Computed values

Formula; Space group; System; expt.; Theory; Remark; Result
K2MnS2; Ibam; -0.8% uniaxial strain along [100]; -; DFT (PBEsol); doubtful; electron effective mass m* 4.18 m₀
ordered ZnS0.75Se0.25; Cmmm; -; -; DFT (PBEsol); -; "volumetric mass density 5.502 g/cm³; mean NN distance 2.524 angstrom; a-axis lattice constant 7.211 angstrom; length of lattice vector b 10.19 angstrom; unit cell dimension c 3.588 angstrom; mean distance d_avg of the 6 nearest atoms from the Zn site 2.545 angstrom"
lead metagermanate; Cm; -; PbGeO3 (phase not stated): density = 6.54 g/cm³ (single crystal); DFT-LDA; -; "a-axis lattice constant 13.62 angstrom; length of lattice vector b 2.962 angstrom; unit cell dimension c 7.236 angstrom; volumetric mass density 7.609 g/cm³; mean NN distance 1.909 angstrom; β angle of the conventional unit cell 101.4 degrees"
ordered Si0.5Ge0.5; R3m; -3% biaxial strain in the (11-20) plane, other dimensions held; -; GFN1-xTB (tight binding); -; "total energy per atom referenced to zero strain 26.16 meV atom⁻¹; average of the two in-plane principal stresses (tension taken as positive) -6.449 GPa"
Pd3Ni5; Pm; +1.2% biaxial strain in the (001) plane; -; AM05; -; calculated energy band gap 0.00 eV
HfSiC2; P3m1; -; -; PET-MAD-S 1.6 (machine-learned potential); -; atomic volume 13.1 Å³ per atom
ordered W0.25Mo0.75S2; Imm2; -1.2% biaxial strain in the (010) plane; -; DFT-LDA; doubtful; electron effective mass m* 0.51 m₀
ordered Cd0.5Zn0.5Te; R3m; -; -; BLYP; doubtful: it includes the strain energy of another functional's geometry; E − E(P3m1) -7.08 meV atom⁻¹
ErCoAgB2; I-4m2; -; -; r2SCAN meta-GGA; -; calculated energy band gap 0.00 eV
MnTe; P63/mmc; +2.25% shear strain between [11-20] and [0001]; unstrained MnTe (NiAs type, P63/mmc): ordered moment = 5 μB (for Mn); DFT (PBE); -; "average electron speed at the Fermi level 3.315 10⁵ m/s; largest on-site spin moment 4.220 μ_B"
PbCdSeTe; R3m; -0.8% uniaxial strain along [0001]; -; PBEsol0; -; calculated smallest direct gap 1.794 eV
SiGe5N8; R-3m; +4.5% shear strain between [11-20] and [1-100]; -; DFT (PBEsol); -; "mean NN distance 1.913 angstrom; distance from silicon to the closest atom in its first coordination shell 1.908 angstrom; maximum first-shell bond length around silicon 1.936 angstrom"
ordered CoGe0.25Si0.75; R3; -; -; MACE-MPA-0 (machine-learned potential); -; lowest zone-centre optic mode frequency (negative when imaginary) 164.6 1/cm
rock-salt lanthanum monosulfide; -; -; Debye temperature = 276 K (calorimetric, low-temperature specific heat); DFT (PBEsol); -; "second-order elastic constant C44 23.58 GPa; ν_VRH 0.292; polycrystalline P-wave velocity 5.065 km s⁻¹; shear sound speed (polycrystalline) 2.743 km s⁻¹; Debye temperature derived from elastic moduli 313.8 K"
Ru3Co2Ni; P-3m1; -; -; DFT (PBE); -; magnetization M 0.51 μB/atom
Fe3Co2Ni7; Pmm2; +3.6% biaxial strain in the (001) plane; -; DFT (PBEsol); -; magnetization M 1.33 μB/atom
Pb2Si3C3Sn2; R3m; -; -; PET-OMat-S (machine-learned potential); doubtful: it includes the strain energy of another functional's geometry; formation enthalpy 0.39 eV/atom
YPtZn; I4mm; +0.75% shear strain between [001] and [100]; -; DFT (PBE); -; "near-Fermi-level density of states (DOS, window half-width ≈ 0.2 eV) 0.444 states/eV per atom; average electron speed at the Fermi level 5.249 10⁵ m/s; total energy per atom referenced to zero strain 0.003 meV atom⁻¹; tangential stress 0.243 GPa"
SnSi4C5; R3m; +2.4% biaxial strain in the (11-20) plane; -; PET-OMAD-S+D3(BJ) (machine-learned potential); -; atomic volume 11.6 Å³ per atom
spinel LiTi2O4; -; +1.5% biaxial strain in the (001) plane; -; DFT (PBE); -; "near-Fermi-level density of states (DOS, window half-width ≈ 0.4 eV) 0.354 states/eV per atom; total energy per atom referenced to zero strain 2.871 meV atom⁻¹; average of the two in-plane principal stresses (tension taken as positive) 2.936 GPa"
In2AlP3; P3m1; -; -; DFT (PBE); -; "a-axis lattice constant 4.103 angstrom; unit cell dimension c 10.07 angstrom; volumetric mass density 3.954 g/cm³; mean NN distance 2.474 angstrom; distance from indium to the closest atom in its first coordination shell 2.542 angstrom; maximum first-shell bond length around indium 2.587 angstrom"
Li2In; Cmcm; -; -; DFT (PBE); -; calculated energy band gap 0.00 eV
MoCoNi2; Pmmm; -; -; DFT (PBEsol); not the ground state; "near-Fermi-level density of states (DOS, window half-width ≈ 0.4 eV) 1.286 states/eV per atom; largest on-site spin moment 0.970 μ_B"
In3Al4P3As4; R3m; -1.6% uniaxial strain along [0001]; -; PET-OMat-S (machine-learned potential); -; atomic volume 24.5 Å³ per atom